Calculated properties

Ti2CSi (space group Pmc21) | HSE06 | mean atomic volume: 11.6 Å³/atom
Fe2 Ni1 (space group C2/m) | HSE12s (remark: doubtful) | mean atomic volume: 12.7 Å³/atom
Br2 Sr2 Te1 (space group R-3m), +1.5% [0001] uniaxial strain | rVV10 | mean atomic volume: 37.3 Å³/atom
H2 Hf1 Se1 (space group R3m) | mBEEF | mean atomic volume: 11.8 Å³/atom
Hf2 In3 La1 (space group P4/mmm) | r²SCAN | mean atomic volume: 24.5 Å³/atom
C3 Si2 Ti1 (space group P3m1) | r²SCAN | mean atomic volume: 11.2 Å³/atom
Ag1 Cu1 Sn1 Y2 (space group Amm2), pressurized to 2 GPa | PBEsol | mean atomic volume: 21.2 Å³/atom
Ge1 Nb1 Zr1 (space group I4/mmm) | r²SCAN | mean atomic volume: 18.6 Å³/atom
AgReO4 (space group I41/a) | PET-OMat-S (machine-learned potential) | mean atomic volume: 14.9 Å³/atom; vs measured: volume 14.18 Å³/atom (297 K, diffraction)
Ga3 Ir1 La1 (space group I4mm) | LDA | mean atomic volume: 18.9 Å³/atom
Ag1 Au1 Sb4 (space group P2/m) | r²SCAN | mean atomic volume: 25.2 Å³/atom
At3 Cd1 (space group C2) | r²SCAN | mean atomic volume: 48.5 Å³/atom